With DFT-HSE06, we obtain for As on the P site (site 2 of 2) in Y6P3TeSe2 (P-1) (1-in-9 replacement) an energy of substitution of 0.21 eV.
With DFT-r2SCAN, we obtain for La3Tl4Sn2 (C2/m) a volume per atom of 30.7 Å³/atom.
With DFT (LDA), we obtain for Ag2ZnAsS4 (I-4) (remark: doubtful: the cell's symmetry or starting geometry may have kept it from a lower structure) a DOS near E_F (about ±0.4 eV) of 0.304 states/eV per atom.
Calculations on C substituting for As (next to 4 In) in In3GaPAs3 (P1) (1 in 12) with r2SCAN+rVV10 yield an energy of substitution of 2.96 eV.
With r2SCAN+D3(BJ)-ATM, we obtain for a two-dimensional (2D) nanosheet of WMo3Se4Te4 (Cm) (2 ML) (remark: doubtful) a harmonic mean of the directional hole effective masses of 1.815 m₀.
Calculations on a (001) slab of HfGe (about 10 Å thick, with nickel in place of the outermost germanium) with DFT-PBEsol yield a workfunction of 4.06 eV.
Calculations on Ti3NbRu4 (P4/mmm) with DFT-r2SCAN yield a lattice parameter a of 3.082 Å, a lattice parameter c of 12.41 Å, a density of 9.030 g/cm^3, an average distance from each atom to its closest neighbor of 2.665 Å and a shortest interatomic distance d_min of 2.654 Å.
With PET-OMat-S (machine-learned potential), we obtain for Ti2NiPd3Si2Ge2 (C2) a ΔH_f of -0.46 eV/atom.
Calculations on the neutral Ta vacancy in Rb2TaSCl5 (I4mm) (36-atom host supercell) with DFT-r2SCAN yield a net spin magnetic moment per cell of 1 μB and a largest atomic spin magnetic moment of 0.421 μB.
Calculations on Fe on the Mg site in BaMgBiF (P4/nmm) (1-in-8 replacement) with DFT-HSE06 yield a calculated widest band gap in the vicinity of the Fermi level of 1.154 eV, a calculated E_LUMO − E_HOMO of 1.154 eV, a net spin magnetic moment per cell of 4 μB and a largest atomic spin magnetic moment of 3.609 μB. As measured, undoped BaMgBiF (LaOAgS-type (1111) tetragonal, P4/nmm) has a band gap of 0.9 eV (powder, diffuse reflectance).
Calculations on Hf4Zr2VSb2 (Amm2) with WC yield a DOS near E_F (about ±0.4 eV) of 0.804 states/eV per atom.
With DFT-HSE06, we obtain for the Nb4AuSiC2 (11-20) surface (P-6m2) (6.3 Å thick film) a workfunction of 3.69 eV.
With DFT-r2SCAN, we obtain for Ca2Nb3O8 (C2/m) (remark: doubtful: a missing or small moment may come from starting with too little spin, or none) a DOS near E_F (about ±0.4 eV) of 0.278 states/eV per atom.
With r2SCAN+SOC, we obtain for Nb on the Ti site (site 1 of 2) in Ti2VMoC4 (R3m) (1-in-8 replacement) (remark: doubtful: it includes the strain energy of another functional's geometry) an energy of substitution of 0.45 eV.
With rVV10, we obtain for a sheet of HfVS2Se2 (C2/m) (2 layers) a DOS near E_F (about ±0.2 eV) of 0.445 states/eV per atom, a DOS spin polarization near E_F of 85.73 % and a largest atomic spin magnetic moment of 1.142 μB.
Calculations on the neutral N vacancy in Zr5Si3N (P-31m) (54-atom host supercell) with GAM yield a DOS near E_F (about ±0.4 eV) of 0.469 states/eV per atom.